First-principles data

crystal	symmetry	case	functional	remark	result	experimental value
SnSi2O6	C222	-	SevenNet-l3i5 (machine-learned potential)	-	volume 17 Å³/atom	-
intermetallic Sr₂NdIn	Fm3̄m, No. 225	-	MACE-MPA-0 (machine-learned potential)	-	volume 37 Å³/atom	-
willemite-II Si₃N₄	-	-	PBEsol	doubtful	hole mass (harmonic mean over directions) 1.312 m_e	-
Sn₄SSe₃	Pm, No. 6	-1% [001] uniaxial strain	rev-vdW-DF2	-	electron effective mass 0.19 m_e	-
barium calcium hafnium oxide BaCaHf₂O₆	P4/mmm, No. 123	P = 6 GPa	PBE	-	calculated band gap 3.7 eV	-
sodium copper fluoride Na₂CuF₄	P2₁/c, No. 14	+0.75% biaxial strain parallel to (100)	PBEsol	-	largest spin moment on one atom 0.694 μB; energy relative to the unstrained cell 0.123 meV/atom; mean in-plane stress, positive in tension 0.638 GPa	-
A15 V3Pd	Pm-3n	-	LDA	-	volume 13 Å³/atom	volume 13.96 Å³/atom (diffraction)
Be₂Cd₂SeTe₃	C2, No. 5	-	PBEsol	-	transverse speed of sound in a polycrystal 2.099 km/s; elastic Debye temperature 236.1 K	-
mercury zinc selenide HgZnSe₂	P3m1, No. 156	P = 1 GPa	Stillinger-Weber (force field)	-	lowest optical phonon at the zone centre (negative if imaginary) 56.77 cm⁻¹	-
lanthanum hafnium iron silicide LaHfFe₄Si₄	C2/m, No. 12	-	SevenNet-0 (machine-learned potential)	-	bulk modulus 162 GPa	-
beta-Ti	-	-	TPSS	-	density of states within about 0.2 eV of the Fermi level 2.154 states/eV per atom; mean Fermi velocity 3.093 10⁵ m/s; Drude plasma energy (mean over directions) 6.168 eV; resistivity times mean free path, ρλ (mean over directions) 4.570 10⁻¹⁶ Ω m²	Ti (P63/mmc): plasma energy 2.52 eV (Drude fit by eye to infrared optical constants)
Au₄Ga₄S₃Se₅	P3m1, No. 156	-	LDA	-	density of states within about 0.4 eV of the Fermi level 0.445 states/eV per atom	-